DFT results

Ta2NbRu6Pt3 in C2/m, at p = 8 GPa; HSE06; volume 14 Å³/atom
TaNb2Mo in Immm, on the lattice of HfNb2Mo; LDA (VWN); density of states within about 0.2 eV of the Fermi level 1.023 states/eV per atom; mean Fermi velocity 4.448 10⁵ m/s
CaHe2HfF6 in Fm-3m; PET-MAD-S 1.6 (machine-learned potential); volume 16 Å³/atom
IrB4 in R-3m, using the NiB4 cell parameters; HISS+SOC; density of states within about 0.2 eV of the Fermi level 0.265 states/eV per atom
Zn2SbBr in I-42d; r2SCAN (remark: doubtful); hole mass (harmonic mean over directions) 3.900 m_e
V2Cu2C in R-3m, using the V2Pd2C cell parameters; HSE06; theoretical band gap 0.0 eV
Al3As2Sb in Imm2; N12; lowest optical phonon at the zone centre (negative if imaginary) 74.95 cm⁻¹
Cd4SSe2Te in P-4m2; WC; theoretical band gap 0.3 eV
CdZn5SSe5 in Pm; PBEsol (remark: doubtful); static permittivity 10
Ga6AlAsSb6 in Imm2, uniaxial [100] strain of -1%; PET-OMAD-S (machine-learned potential) (remark: without LO-TO splitting); top optical phonon 322 cm-1
CaFe2Al3 in P4/mmm, on the lattice of CaRu2Al3; SevenNet-0 (machine-learned potential); lowest optical phonon at the zone centre (negative if imaginary) 86.69 cm⁻¹
Sr2Ga2Al in Immm; r2SCAN; energy of formation -0.4 eV/atom
Rb2HgBr3Cl in Cm; RS-DDH; theoretical band gap 4.3 eV
La2PtCuC in P4/mmm; PBEsol (remark: without LO-TO splitting); top optical phonon 844 cm-1
FeC2N2S2 in C2/m, uniaxial [100] strain of -0.75%; r2SCAN (remark: not the ground state); largest spin moment on one atom 3.388 μB; vs experimental value: unstrained FeC2N2S2 (C2/m): ordered moment 4.95 μB (for Fe, 10 K, neutron powder diffraction)
C15 TiCr2, uniaxial [111] strain of +0.5%; LDA; density of states within about 0.2 eV of the Fermi level 0.548 states/eV per atom; energy relative to the unstrained cell 0.121 meV/atom; uniaxial stress, positive in tension 1.052 GPa